Simulation summary

1T-PdSe₂ by DFT-LDA -> density of states within about 0.4 eV of the Fermi energy 0.406 states/eV per atom
Ti₃W₂V [P4/mmm] by SevenNet-0 (machine-learned potential) (remark: not the ground state; without LO-TO splitting) -> highest Γ-point phonon frequency 263 cm-1
TiZr₅C₃ [R3] by r²SCAN -> ρ 5.932 g/cm³, average distance from each atom to its closest neighbor 2.229 Å, cell parameter a 5.694 Å, c 16.15 Å, average Zr-site bond length (3 nearest neighbors) 2.295 Å
cubic perovskite KTaO₃, uniaxial strain ∥ [111]: -2% by PET-OMAD-S (machine-learned potential) -> V/N 13 A^3/atom [measured: unstrained KTaO3 (Pm-3m): volume = 12.69 Å³/atom (298 K, diffraction)]
chalcopyrite ZnSnN₂ [I4̄2d] by PBEsol+SOC -> E_form 0.0 eV per atom
Cs₂Na₃LiBiAs [Pm] by GGA-PBEsol (remark: doubtful: two programs disagree under PBEsol; without LO-TO splitting) -> highest Γ-point phonon frequency 278 cm-1
Rb₂InBiI₆ [R3], pressure: 1 GPa by DSH -> theoretical minimum direct energy gap 1.091 eV
Hf₂TiN₂ [R3̄m], +1.12% [0001]/[11̄00] shear strain by BEEF-vdW -> strain energy per atom 0.632 meV/atom, shearing stress 1.316 GPa
stannite-type Cu₂HgGeTe₄ by GGA-PBEsol (remark: without LO-TO splitting) -> highest Γ-point phonon frequency 222 cm-1
Al₂GaP₃ [R3] by HSE -> V/N 20 A^3/atom
Cu2NiSnO4 [P2/m] by revPBE0 -> magnetic moment per atom 0.2 μB per atom
Zr₂RhP [Amm2] by PBEsol+DMFT -> maximum long-time d-shell magnetic moment in the paramagnetic phase 0.056 Bohr magnetons, maximum short-time (τ = 0) d-shell moment 1.215 Bohr magnetons, effective mass enhancement 1.025